DFT results

[DFT (r2SCAN)] Ti2Co2Pt (space group Cmcm): maximum local magnetic moment = 1.29 μ_B, net magnetization = 0.00 T, unsigned degree of spin polarisation at EF = 0.0 %, energy by which FM order is favored over the best competing order = -14 meV per magnetic atom
[DFT (r2SCAN)] RbLaTiO4 (space group P4/nmm): crystal density = 5.38 g/cm^3, decomposition energy ΔEd (compound minus competing phases) = -11 meV/atom, E_coh = 6.19 eV atom⁻¹
[DFT (r2SCAN)] LaThAl2 (space group Amm2): E_f = -0.37 eV atom⁻¹
[DFT (r2SCAN)] PrNiTeO6 (space group P-31c): crystal density = 6.02 g/cm^3, decomposition energy ΔEd (compound minus competing phases) = -24 meV/atom
[DFT (r2SCAN)] Fe2TeSe3 (space group Pm): calculated minimum direct band gap = 0.91 eV
[r2SCAN+D4] nitrosyl bromide (space group Pnma): E_f = 0.06 eV atom⁻¹
[DFT (r2SCAN)] TiVMn (space group P4/nmm): volume per atom = 14.2 A^3/atom
[DFT (r2SCAN)] NBBF (space group P321): magnetization M = 0.00 Bohr magnetons per atom
[PBEsol+DMFT at 600 K] LiMnAlF6 (space group P312), double counting: following, kelvin: 600: magnetic-ion character at the poorer band edge in DMFT, set to 0 if gapless or if a wide band determines the gap = 85 %, average long-lived magnetic moment of the Mn atoms from DMFT = 4.9 μ_B
[DFT (PBE)] GdMnO4 (space group I4_1/a): magnetization M = 0.00 Bohr magnetons per atom
[DFT (PBE)] NaCuBr2 (space group R-3m): elastic shear modulus = 2.4 GPa, Young's modulus of elasticity = 7 GPa
[HSEsol] B4 magnesium selenide: magnetization M = 0.00 Bohr magnetons per atom
[DFT (r2SCAN)] TiCoGe (space group P-62m): volume per atom = 13.7 A^3/atom
[r2SCAN+D4] PNH3Cl3 (space group P21/m): calculated electronic band gap = 3.71 eV
[DFT (r2SCAN)] EuCuOSe (space group P4/nmm): volume per atom = 17.6 A^3/atom
[DFT (r2SCAN)] NaMn2AsO6 (space group R3): maximum local magnetic moment = 4.06 μ_B, net magnetization = 0.22 T, energy by which FM order is favored over the best competing order = -43 meV per magnetic atom
[r2SCAN+U] Fe3VO6 (space group C2/m): magnetization M = 0.15 Bohr magnetons per atom
[PBE0] CrVO4-type aluminum phosphate: magnetization M = 0.00 Bohr magnetons per atom
[DFT (r2SCAN)] cesium lithium sulfate (space group P4/nbm): volume per atom = 18.0 A^3/atom; vs measured: CsLiSO4 (Pnma): volume 16.19 Å³/atom (diffraction)
[r2SCAN with spin-orbit coupling] SrSn2Sb2 (space group R-3m), temperature: 300, doping: 20: inertial (conductivity) effective mass at 300 K with 10²⁰ electrons/cm³ = 0.23 m₀, maximum n-type power factor at 300 K (τ = 10 fs) = 19.3 μW/(cm K²), n-type PF_max (best axis, 300 K, τ = 10 fs) = 25.0 μW/(cm K²), transport effective mass of holes for p = 10²⁰ cm⁻³ at 300 K = 0.28 m₀
[DFT (r2SCAN)] TaNiAl (space group Cmcm): E_f = -0.49 eV atom⁻¹
[r2SCAN+U] Cs5Co3O8 (space group C2): E_f = -1.31 eV atom⁻¹
[a learned potential, on a structure that the potential relaxed and DFT didn't] Na12Ti7V10O35 (space group P-6m2): MLIP-relaxed volume (no DFT relaxation) = 10.69 A^3/atom, formation energy from a machine-learning potential on its own relaxed structure without DFT relaxation = -2.610 eV atom⁻¹, ML-potential decomposition energy (negative if stable, structure relaxed by the potential and not by DFT) = 54 meV/atom
[DFT (r2SCAN)] Ta2CAs (space group P6_3/mmc): E_f = -0.67 eV atom⁻¹